[GGA-PBEsol] Cr₂AlB₂ (Cmmm, orthorhombic), (100) plane strained biaxially by -1%: unit-cell parameter a = 2.915 angstrom, b lattice parameter = 10.87 angstrom, cell length c = 2.872 angstrom, theoretical density = 5.570 g/cm³, mean distance to the closest neighbouring atom = 2.003 angstrom, shortest bond length from Cr to its first coordination sphere = 2.140 angstrom [measured: Cr2AlB2 (Cmmm): a = 2.939, b = 11.06, c = 2.971 Å (powder X-ray diffraction, on the paper's own axes)]
[r²SCAN] Ti8Al4CN3 (P-3m1), +2% biaxial strain in the (0001) plane: unit-cell parameter a = 3.061 angstrom, cell length c = 26.95 angstrom, theoretical density = 4.139 g/cm³, mean distance to the closest neighbouring atom = 2.286 angstrom, shortest bond length from C to its first coordination sphere = 2.109 angstrom, distance from carbon to the furthest atom in its first coordination sphere = 2.109 angstrom
[GGA-PBE] Mn₅NiSnGe (Amm2, orthorhombic), uniaxially strained by -1.5% along [001]: unit-cell parameter a = 4.222 angstrom, b lattice parameter = 5.361 angstrom, cell length c = 9.077 angstrom, theoretical density = 8.483 g/cm³, mean distance to the closest neighbouring atom = 2.509 angstrom, shortest bond length from Ni to its first coordination sphere = 2.505 angstrom
[GGA-PBEsol] TaNbO₅ (Pm, monoclinic), (001) plane strained biaxially by -0.8%: unit-cell parameter a = 3.807 angstrom, b lattice parameter = 3.822 angstrom, cell length c = 6.810 angstrom, theoretical density = 6.168 g/cm³, mean distance to the closest neighbouring atom = 1.909 angstrom, shortest bond length from Nb to its first coordination sphere = 1.870 angstrom
[GGA-PBEsol] Na₂Ni₂CS (P4mm, tetragonal), (001) plane strained biaxially by +2%: unit-cell parameter a = 3.624 angstrom, cell length c = 7.910 angstrom, theoretical density = 3.315 g/cm³, mean distance to the closest neighbouring atom = 2.298 angstrom, shortest bond length from S to its first coordination sphere = 2.326 angstrom, distance from sulfur to the furthest atom in its first coordination sphere = 2.326 angstrom
[GGA-PBEsol] NaGaTe₂ (I4/mcm, tetragonal): unit-cell parameter a = 8.084 angstrom, cell length c = 6.745 angstrom, theoretical density = 5.242 g/cm³, mean distance to the closest neighbouring atom = 2.832 angstrom [measured: a = 8.22 Å]
[rev-vdW-DF2] Ti₂Mo₂SeTe₇ (P3m1, trigonal), (0001) plane strained biaxially by -2.4%: unit-cell parameter a = 3.521 angstrom, cell length c = 28.02 angstrom, theoretical density = 6.954 g/cm³, mean distance to the closest neighbouring atom = 2.712 angstrom, shortest bond length from Mo to its first coordination sphere = 2.732 angstrom, distance from molybdenum to the furthest atom in its first coordination sphere = 2.736 angstrom
[GGA-PBEsol] GaAlO₃ (Cm, monoclinic), under 1.5 GPa: unit-cell parameter a = 11.99 angstrom, b lattice parameter = 2.976 angstrom, cell length c = 5.726 angstrom, theoretical density = 4.844 g/cm³, mean distance to the closest neighbouring atom = 1.823 angstrom, shortest bond length from Ga to its first coordination sphere = 1.815 angstrom